Computed values

formula  symmetry  case  functional  volume per atom [Å3/atom]  measured
NaScHf2O6  Amm2  -  MACE-MPA-0+D3(BJ) (machine-learned potential)  13.6  -
ordered ZnTe0.5S0.5  P4/mmm  -  MACE-MPA-0 (machine-learned potential)  20.4  -
ordered GaP0.5Sb0.5  Ima2  -  r2SCAN  24.4  -
TaNbO5  Pmm2  +2% equibiaxial strain in (100)  SevenNet-0 (machine-learned potential)  14.8  -
spinel CdIn2O4  Fd-3m  -1% biaxial strain in the (110) plane  CHGNet 0.3.0 (machine-learned potential)  14.3  unstrained CdIn2O4 (Fd-3m): volume 13.75 Å³/atom (diffraction)
PtNiSi4  R-3m  under an applied pressure of 2.5 GPa  r2SCAN  14.4  -
vanadyl molybdate (VMoO5)  P4/n  -  rev-vdW-DF2  13.4  volume 13.30 Å³/atom (diffraction)
Ca3AsBi  Pm-3m  -  PBEsol  32.4  -
zinc-blende SiGe  F-43m  -  PET-OMat-S (machine-learned potential)  22.0  -
Sr2HfSnO6  I4/m  under an applied pressure of 6 GPa  r2SCAN  13.0  -
Sc3TaO7  C2221  -1% equibiaxial strain in (001)  MACE-MPA-0 (machine-learned potential)  11.8  -
Zn5S3SeTe  Imm2  -  vdW-DF-cx  22.3  -
magnesium thiochromite (MgCr2S4)  Fd-3m  -  LDA  17.8  -
Ca2ZnN2  I4/mmm  -  PET-MAD-S 1.6 (machine-learned potential)  15.9  volume 16.26 Å³/atom (diffraction)
TiTaSi4  F222  -2% equibiaxial strain in (010)  r2SCAN  13.7  -
Be2HgZn3S6  P3m1  -  MACE-MPA-0+D3(BJ) (machine-learned potential)  18.6  -
SbB7N8  Amm2  -  GFN1-xTB (tight binding)  10.5  -
platinum (Pt)  Fm-3m  -  PBE  15.6  volume 15.09 Å³/atom (diffraction)
w-indium mononitride  -  -  PBEsol+D3(BJ)  15.1  volume 15.39 Å³/atom (diffraction)
PbAs2O2Te2  R-3m  -  rVV10  22.1  -
MoZn3  Pm-3m  -  PBE  14.4  -
BaTiTe2H2  Pmm2  -  PBE  20.4  -
Mg2SnSiO6  R3  -  PBE  10.3  -
ordered Cd0.5Zn0.5Te  R3m  uniaxial strain ∥ [11-20]: -1%  MACE-MPA-0 (machine-learned potential)  33.1  -